At the DFT (PBEsol) level, tetragonal RuMn3Y2Si4 [P-4m2, no. 115] shows an a-axis lattice constant of 3.897 angstrom, a unit cell dimension c of 10.18 angstrom, a density of 5.970 g/cm^3 and an average nearest-neighbor distance of 2.484 angstrom.
At the r2SCAN meta-GGA level, orthorhombic MoTi2Ge2Si4 [C222, no. 21] (+0.75% isotropic strain within the (100) plane) shows an a-axis lattice constant of 4.744 angstrom, a lattice constant b of 8.334 angstrom, a unit cell dimension c of 6.597 angstrom, a density of 5.721 g/cm^3, an average nearest-neighbor distance of 2.563 angstrom and a distance from germanium to the closest atom in its first coordination shell of 2.601 angstrom.
According to r2SCAN+D3(BJ), rhombohedral Sb4Te3 [R-3m, no. 166] (uniaxially strained by +1.2% along [0001]) has an a-axis lattice constant of 4.289 angstrom, a unit cell dimension c of 85.08 angstrom, a density of 6.395 g/cm^3, an average nearest-neighbor distance of 2.999 angstrom, a distance from antimony to the closest atom in its first coordination shell of 2.912 angstrom and a longest center-to-vertex distance in the Sb coordination polyhedron of 3.172 angstrom. As measured, unstrained Sb4Te3 (R-3m) has a = 4.275, c = 83.564 Å (293 K, diffraction).
At the HSE06+D3 level, orthorhombic CO2 [Pbcn, no. 60] (remark: doubtful: two programs disagree under rVV10) shows an a-axis lattice constant of 4.879 angstrom and a lattice constant b of 6.440 angstrom.
At the HSE06 hybrid DFT level, monoclinic UBa2P2O10 [C2/m, no. 12] (+1.5% isotropic strain within the (100) plane) shows an a-axis lattice constant of 12.51 angstrom, a lattice constant b of 5.586 angstrom, a unit cell dimension c of 7.148 angstrom, a density of 5.017 g/cm^3, an average nearest-neighbor distance of 1.728 angstrom and a distance from barium to the closest atom in its first coordination shell of 2.632 angstrom. Experimentally, UBa2P2O10 (C2/m) has a = 12.602, b = 5.388, c = 6.953 Å (293 K, X-ray diffraction, on the paper's own axes).
At the r2SCAN+D3(BJ) level, triclinic C34H42N6NiS4 [P-1, no. 2] (at 1 gigapascals) (remark: doubtful: two programs disagree under rVV10) shows an a-axis lattice constant of 6.664 angstrom, a lattice constant b of 8.129 angstrom and a unit cell dimension c of 15.77 angstrom.
According to r2SCAN meta-GGA, Na2SeO4 [Cmcm] (-0.75% uniaxial strain along [010]) has an a-axis lattice constant of 5.885 angstrom, a lattice constant b of 9.125 angstrom, a unit cell dimension c of 7.084 angstrom, a density of 3.299 g/cm^3, an average nearest-neighbor distance of 1.834 angstrom and a distance from oxygen to the closest atom in its first coordination shell of 1.643 angstrom. In experiments on unstrained Na2SeO4 (orthorhombic, Fddd), the density is 3.213 g/cm³ (290.55 K).
At the r2SCAN meta-GGA level, orthorhombic Pd3PtNb2 [Pmm2, no. 25] shows an a-axis lattice constant of 2.825 angstrom, a lattice constant b of 3.938 angstrom, a unit cell dimension c of 8.445 angstrom, a density of 12.37 g/cm^3 and an average nearest-neighbor distance of 2.789 angstrom.
According to r2SCAN meta-GGA, cubic Rh7Ti [Fm-3m, no. 225] has an a-axis lattice constant of 7.617 angstrom, a density of 11.55 g/cm^3, an average nearest-neighbor distance of 2.693 angstrom, a distance from titanium to the closest atom in its first coordination shell of 2.693 angstrom and a longest center-to-vertex distance in the Ti coordination polyhedron of 2.693 angstrom.
According to r2SCAN meta-GGA, orthorhombic MoVN2 [Pmm2, no. 25] has an a-axis lattice constant of 2.737 angstrom, a lattice constant b of 2.813 angstrom, a unit cell dimension c of 4.852 angstrom, a density of 7.774 g/cm^3 and an average nearest-neighbor distance of 2.107 angstrom.
According to r2SCAN meta-GGA, PdNi3B2 [Fmm2] has an a-axis lattice constant of 4.391 angstrom, a lattice constant b of 7.211 angstrom, a unit cell dimension c of 7.123 angstrom, a density of 8.957 g/cm^3, an average nearest-neighbor distance of 2.143 angstrom and a distance from nickel to the closest atom in its first coordination shell of 2.121 angstrom.
At the r2SCAN meta-GGA level, rhombohedral Ga3Rh4Zr [R-3m, no. 166] (-2% isotropic strain within the (0001) plane) shows an a-axis lattice constant of 4.271 angstrom, a unit cell dimension c of 21.76 angstrom, a density of 10.32 g/cm^3, an average nearest-neighbor distance of 2.583 angstrom, a distance from zirconium to the closest atom in its first coordination shell of 2.696 angstrom and a longest center-to-vertex distance in the Zr coordination polyhedron of 3.063 angstrom.
According to DFT (PBEsol), tetragonal ZnCr [P4/nmm, no. 129] (up-up-down-down magnetic structure) has an a-axis lattice constant of 2.924 angstrom, a unit cell dimension c of 5.843 angstrom, a density of 7.803 g/cm^3 and an average nearest-neighbor distance of 2.437 angstrom.
According to r2SCAN meta-GGA, rhombohedral InTi2N [R3m, no. 160] has an a-axis lattice constant of 3.064 angstrom, a unit cell dimension c of 21.20 angstrom, a density of 6.492 g/cm^3, an average nearest-neighbor distance of 2.316 angstrom, a distance from indium to the closest atom in its first coordination shell of 2.976 angstrom and a longest center-to-vertex distance in the In coordination polyhedron of 3.064 angstrom. In experiments on InTi2N (P63/mmc), the density is 6.54 g/cm³ (theoretical density from lattice parameters).
According to DFT (PBEsol), an ultrathin sheet of Ge2SeTe has an a-axis lattice constant of 4.053 angstrom, a lattice constant b of 4.187 angstrom, an average nearest-neighbor distance of 2.595 angstrom and a thickness d from the bottommost to the topmost atom of 2.841 angstrom.
According to HSE06 hybrid DFT, SbIn3S4Te2 [Cm] (+1.6% uniaxial strain along [001]) has an a-axis lattice constant of 13.15 angstrom, a lattice constant b of 7.619 angstrom, a unit cell dimension c of 8.407 angstrom, a density of 4.220 g/cm^3, an average nearest-neighbor distance of 2.535 angstrom and a distance from tellurium to the closest atom in its first coordination shell of 2.723 angstrom.
According to r2SCAN meta-GGA, HfMo3C2N2 [C2/m] has an a-axis lattice constant of 12.45 angstrom, a lattice constant b of 2.975 angstrom, a unit cell dimension c of 5.111 angstrom, a density of 9.972 g/cm^3, an average nearest-neighbor distance of 2.186 angstrom and a conventional-cell β of 114.2 deg.
At the r2SCAN meta-GGA level, orthorhombic CoNbGe [Pnma, no. 62] (uniaxially strained by +1.5% along [001]) shows an a-axis lattice constant of 6.295 angstrom, a lattice constant b of 3.702 angstrom, a unit cell dimension c of 7.204 angstrom, a density of 8.880 g/cm^3, an average nearest-neighbor distance of 2.442 angstrom and a distance from cobalt to the closest atom in its first coordination shell of 2.337 angstrom.
According to DFT (PBEsol), cubic SnCo4U [F-43m, no. 216] has an a-axis lattice constant of 6.859 angstrom, a density of 12.20 g/cm^3 and an average nearest-neighbor distance of 2.542 angstrom.
At the r2SCAN meta-GGA level, rhombohedral Ga7P2As4Sb [R3m, no. 160] (at 4 gigapascals) shows an a-axis lattice constant of 3.944 angstrom, a unit cell dimension c of 67.78 angstrom, a density of 5.301 g/cm^3, an average nearest-neighbor distance of 2.390 angstrom and an average nearest-neighbor distance at the 4-coordinate Ga site of 2.418 angstrom.
According to DFT (PBEsol), CuO2F [C2221] (remark: doubtful) has an a-axis lattice constant of 5.727 angstrom.
According to r2SCAN meta-GGA, orthorhombic CoMnSi (uniaxially strained by +1% along [010]) has an a-axis lattice constant of 5.751 angstrom, a lattice constant b of 3.742 angstrom, a unit cell dimension c of 6.726 angstrom, a density of 6.513 g/cm^3, an average nearest-neighbor distance of 2.350 angstrom and a distance from silicon to the closest atom in its first coordination shell of 2.250 angstrom. In experiments on CoMnSi (Pnma), a = 5.835 Å (powder, Guinier X-ray diffraction, on the paper's own axes).
According to r2SCAN meta-GGA, orthorhombic Cu2CaO3 [Pmmn, no. 59] (+1% isotropic strain within the (001) plane) has an a-axis lattice constant of 4.114 angstrom, a lattice constant b of 10.22 angstrom, a unit cell dimension c of 3.508 angstrom, a density of 4.843 g/cm^3, an average nearest-neighbor distance of 1.929 angstrom and a distance from oxygen to the closest atom in its first coordination shell of 1.855 angstrom. When Cu2CaO3 (Pmmn) is measured, a = 9.946, b = 4.079, c = 3.46 Å (on the paper's own axes).
According to r2SCAN meta-GGA, tetragonal Ga2PtSrSi [I4mm, no. 107] has an a-axis lattice constant of 4.315 angstrom, a unit cell dimension c of 10.63 angstrom, a density of 7.555 g/cm^3, an average nearest-neighbor distance of 2.612 angstrom, a distance from silicon to the closest atom in its first coordination shell of 2.387 angstrom and a longest center-to-vertex distance in the Si coordination polyhedron of 2.684 angstrom.
At the r2SCAN meta-GGA level, tetragonal Mn8Ge [I4/mmm, no. 139] shows an a-axis lattice constant of 7.450 angstrom, a unit cell dimension c of 3.512 angstrom, a density of 8.725 g/cm^3, an average nearest-neighbor distance of 2.357 angstrom, a distance from manganese to the closest atom in its first coordination shell of 2.328 angstrom and a longest center-to-vertex distance in the Mn coordination polyhedron of 2.636 angstrom.
At the DFT (PBEsol) level, Fe6SnSi [P4/mmm] shows an a-axis lattice constant of 3.964 angstrom, a unit cell dimension c of 6.046 angstrom, a density of 8.423 g/cm^3, an average nearest-neighbor distance of 2.455 angstrom, a distance from iron to the closest atom in its first coordination shell of 2.415 angstrom and a longest center-to-vertex distance in the Fe coordination polyhedron of 3.023 angstrom.
At the r2SCAN meta-GGA level, orthorhombic CoLiN [Pmn2_1, no. 31] (+4.5% isotropic strain within the (010) plane) shows an a-axis lattice constant of 2.900 angstrom, a lattice constant b of 4.598 angstrom, a unit cell dimension c of 4.420 angstrom, a density of 4.500 g/cm^3, an average nearest-neighbor distance of 1.895 angstrom and a distance from lithium to the closest atom in its first coordination shell of 2.023 angstrom.
At the DFT (PBEsol) level, KCNS [Pbcm] (+2% uniaxial strain along [100]) shows an a-axis lattice constant of 6.793 angstrom, a lattice constant b of 6.507 angstrom, a unit cell dimension c of 7.479 angstrom, a density of 1.952 g/cm^3, an average nearest-neighbor distance of 1.732 angstrom and a distance from nitrogen to the closest atom in its first coordination shell of 1.193 angstrom. Experimentally, KCNS (Pbcm) has a = 6.66, b = 6.635, c = 7.58 Å (diffraction, on the paper's own axes). Experimentally, unstrained KCNS (orthorhombic, Pbcm) has a density of 1.886 g/cm³.
At the r2SCAN meta-GGA level, tetragonal Ga3CuBa [I4mm, no. 107] (+0.8% isotropic strain within the (001) plane) shows an a-axis lattice constant of 4.454 angstrom, a unit cell dimension c of 10.82 angstrom, a density of 6.343 g/cm^3, an average nearest-neighbor distance of 2.726 angstrom, a distance from copper to the closest atom in its first coordination shell of 2.545 angstrom and a longest center-to-vertex distance in the Cu coordination polyhedron of 2.625 angstrom.
According to r2SCAN meta-GGA, GaAl3N2P2 [P3m1] (+1.5% biaxial strain in the (11-20) plane) has an a-axis lattice constant of 3.532 angstrom, a unit cell dimension c of 11.71 angstrom, a density of 3.199 g/cm^3, an average nearest-neighbor distance of 2.074 angstrom, a distance from aluminum to the closest atom in its first coordination shell of 1.908 angstrom and a longest center-to-vertex distance in the Al coordination polyhedron of 2.376 angstrom.
According to r2SCAN meta-GGA, tetragonal Al6CuCoPt4 [I4/mmm, no. 139] (-0.5% isotropic strain within the (001) plane) has an a-axis lattice constant of 4.289 angstrom, a unit cell dimension c of 17.77 angstrom, a density of 10.82 g/cm^3, an average nearest-neighbor distance of 2.566 angstrom, a distance from aluminum to the closest atom in its first coordination shell of 2.541 angstrom and a longest center-to-vertex distance in the Al coordination polyhedron of 3.078 angstrom.
At the r2SCAN meta-GGA level, Co3CuAl4 [P2/m] shows an a-axis lattice constant of 4.058 angstrom, a lattice constant b of 2.801 angstrom, a unit cell dimension c of 8.415 angstrom, a density of 6.103 g/cm^3, an average nearest-neighbor distance of 2.438 angstrom and a conventional-cell β of 97.90 deg.